Simulation summary

Within r²SCAN, Ba₂Sr₂ZnCd (Amm2, #38) is found to have a density of states within about 0.4 eV of the Fermi energy of 0.896 states/eV per atom, a largest normal-mode wavenumber at the simulation cell's Brillouin-zone center of 106.0 cm⁻¹ and a mixing energy relative to Ba₄ZnCd and Sr₄ZnCd in the Cmmm structure of 2.847 meV atom⁻¹.

Within vdW-DF2, RuAl₂ (I4/mmm, #139) (-2.25% uniaxial strain parallel to [110]) is found to have a calculated band-gap energy of 0.00 eV. Measurements on unstrained RuAl2 (Fddd) find a band gap of 0.3 eV (polycrystal, 95% dense, Arrhenius fit of resistivity above 500 K).

Within HSE, Ti₂Al₃ (P4/m, #83) is found to have a calculated band-gap energy of 0.00 eV.

Within PET-OMat-S (machine-learned potential), TiMo₄ (R3̄m, #166) is found to have a frequency of the lowest Γ-point optical mode (negative values denote imaginary frequencies) of 194.6 cm⁻¹.

Rh₂Ni₄AlGe₅ (I4/mmm, #139) was studied in GGA-PBEsol, where its frequency of the lowest Γ-point optical mode (negative values denote imaginary frequencies) equals -43.33 cm⁻¹.

In₃O₂ (R3̄m, #166) was studied in GGA-PBEsol, where its calculated band-gap energy equals 0.00 eV.

AlPO₄ (aluminum phosphate) (P2₁, #4) was studied in GGA-PBEsol, where its frequency of the lowest Γ-point optical mode (negative values denote imaginary frequencies) equals 28.23 cm⁻¹.

Within PET-OMat-S (machine-learned potential), BaMgO₂ (Pnma, #62) is found to have a mean atomic volume of 16.3 Å3/atom.